Simulation summary

Ag8Yb [I4_1/amd]
functional: DFT-r2SCAN
volume: 19 Å³ per atom

PdAg15H2 [I4/mmm]
functional: DFT-r2SCAN
volume: 16 Å³ per atom

MgH2 [Pbcn]
functional: r²SCAN+rVV10
volume: 10 Å³ per atom
measured: MgH2 (P42/mnm): volume 10.27 Å³/atom (diffraction)

tetragonal C2Y
functional: r²SCAN+rVV10
volume: 14 Å³ per atom
measured: volume 13.95 Å³/atom (diffraction)

GaRe2 [P6_3/mmc]
functional: DFT-r2SCAN
volume: 15 Å³ per atom

BeO4U [Cmcm]
functional: DFT-r2SCAN
volume: 12 Å³ per atom

AuO4P [C2/c]
functional: r²SCAN+rVV10
volume: 13 Å³ per atom

CaP2Ta [P6_3/mmc]
functional: DFT-PBE
volume: 19 Å³ per atom

TlTaO3 [P4/nmm]
functional: DFT-r2SCAN
volume: 13 Å³ per atom

NaScSn [P4/nmm]
functional: DFT-r2SCAN
volume: 31 Å³ per atom

LaCuP [P63/mmc]
functional: r²SCAN+rVV10
volume: 20 Å³ per atom

fergusonite LaNbO4 [C2/c]
functional: DFT-r2SCAN
volume: 14 Å³ per atom
measured: volume 13.95 Å³/atom (diffraction)